Simulation summary

Compound, Symmetry, Case, experiment, Theory, Remark, Result
LiCsTeO₄, F4̄3m, -, -, AM05, -, mean electron mass 0.78 electron masses
Au₂SiSe₃, Cmc2₁, constrained to the Au₂SiS₃ lattice, -, HSE06+D3, -, lowest optical phonon at the zone centre (negative if imaginary) 33.75 cm⁻¹
AlLuMgO₄, Imma, uniaxial strain ∥ [010]: +2%, -, PET-MAD-S 1.6 (machine-learned potential), -, volume 11.5 Å³ per atom
Bi4Se3O4, Amm2, -1.2% biaxial strain in the (010) plane, -, SevenNet-0 (machine-learned potential), -, volume 20.0 Å³ per atom
TiIr, Pnma, -, TiIr (P4/mmm): volume = 14.74 Å³/atom (diffraction), r2SCAN+rVV10, -, volume 15.0 Å³ per atom
SnV₂, I4/mmm, -, -, DFT (PBEsol), -, lowest optical phonon at the zone centre (negative if imaginary) 180.2 cm⁻¹
Zn₂Au₄YLa₅, I4mm, -, -, vdW-DF-C09, doubtful: it includes the strain energy of another functional's geometry, energy of formation -0.56 eV per atom
Al₃InN₂P₂, P3m1, constrained to the GaAl₃N₂P₂ lattice, -, DFT (PBEsol), without LO-TO splitting, top optical phonon 740 cm⁻¹